DFT results

We ran r2SCAN on SrMg2Au4Zn (space group R-3m) and found that its gold 5d occupation number per atom is 9.8, its DOS-weighted average of E − EF over occupied Au 5d states is -4.88 eV, its zinc 3d occupation number per atom is 10 and its DOS-weighted average of E − EF over occupied Zn 3d states is -7.81 eV. When RhMnGe (space group No. 189) is calculated with r2SCAN, the free-carrier plasma energy without interband screening is 3.67 eV, the minimum Drude plasma frequency over polarization directions is 2.60 eV, the lowest-energy plasmon is 18.98 eV, the solar energy absorption of an opaque layer is 46 %, the T_vis of a 10 nm film is 25 % and the spectral width of the hyperbolic regime is 0.13 eV. When Zn2Ru2LaB (space group No. 123) is calculated with r2SCAN, the formation energy per atom is -0.42 eV/atom. When the 119Sn Mössbauer effect in Sn8PdLa4 (space group No. 25) is calculated with r2SCAN, the ⟨δ⟩ relative to CaSnO3 or SnO2 is 2.13 mm/s. When ScSr2P2 (space group No. 72) is calculated with r2SCAN+rVV10, the worst-axis resistivity scaling figure of merit ρ0 × λ is 547 ×10⁻¹⁶ Ω m². When C6H4CuN5 (P-1) is measured, the volume is 10.60 Å³/atom (293 K, diffraction). We ran r2SCAN+rVV10 on C6H4CuN5 (space group No. 2) and found that its average volume per atom is 10.0 Å^3/atom. We ran HSE06 on C13H13CuN3O3 (space group No. 4) and found that its calculated band gap Eg is 3.02 eV. We ran r2SCAN+rVV10 on S2O6I2F2 (space group P212121) and found that its average volume per atom is 17.6 Å^3/atom. When WCrF6 (space group No. 148) is calculated with r2SCAN+U, the ⟨q_Bader⟩(Cr) is 2.09 e, the ⟨q_Bader⟩(W) is 2.29 e and the ⟨q_Bader⟩(F) is -0.73 e. When Sc4MgSe5 (space group No. 87) is calculated with r2SCAN, the unsigned quadrupole coupling constant (QCC) of Sc is 0.623 MHz and the highest Sc NQR frequency is 0.121 MHz. We ran r2SCAN+rVV10 on IrSbSe4 (space group C2/m) and found that its elastic stiffness constant C46 is -16.7 GPa. We ran r2SCAN on Au3Ag (space group No. 65) and found that its average volume per atom is 17.4 Å^3/atom.